Computed values

Ca1 O8 V4 (R-3m, no. 166); DFT-PBEsol; density: 3.967 g cm⁻³; avg. NN distance rNN: 1.979 Å; lattice parameter a: 5.639 Å; c-axis lattice parameter: 16.96 Å; average V-site bond length (6 nearest neighbors): 1.956 Å
Re1 S8 W3 (P-6m2, no. 187), at 1.5 GPa; GFN1-xTB (tight binding) (remark: doubtful: it relaxed to a cell whose proportions differ from the given one's by over 8%); atomic volume: 16.8 Å3/atom
Re1 Te2 (Pa-3, no. 205), +0.8% biaxial strain in the (110) plane; DFT-PBE; computed Eg: 0.00 eV
Sn3Ge3Si6N16 (P1); DFT-PBEsol (remark: doubtful); directionally averaged hole effective mass (harmonic mean): 1.699 m0
O4 Sc1 Ta1 (P-1, no. 2), +1.5% uniaxial strain along [100], other dimensions held; HSEsol; computed Eg: 4.93 eV
Ge4 Mn6 Si2 Sm1 (P6/mmm, no. 191); DFT-PBE; atomic volume: 14.4 Å3/atom
ordered Sc0.75Al0.25N (Pm, no. 6), +1% uniaxial strain along [100]; DFT-PBE; me*: 0.65 m0
Sc5AlN6 (C2/m); DFT-PBE; shortest Sc–neighbor distance in the first coordination shell: 2.205 Å; d_max from Sc to its first coordination shell: 2.314 Å
CdCl2-type NiCl2 (R-3m, no. 166); vdW-DF-cx; atomic volume: 19.3 Å3/atom [expt.: volume = 20.31 Å³/atom (diffraction)]
W2S3Se (P-6m2), P-6m2 order with 20% unlike pairs; r2SCAN+D3(BJ); atomic volume: 18.6 Å3/atom
Ge1 O2 (I-4m2, no. 119); DFT-PBE; atomic volume: 17.7 Å3/atom [expt.: Ge1 O2 (P42/mnm): volume = 9.21 Å³/atom (diffraction)]
B2 AlPd (Pm-3m), -1.6% uniaxial strain along [110]; DFT-PBE; atomic volume: 14.6 Å3/atom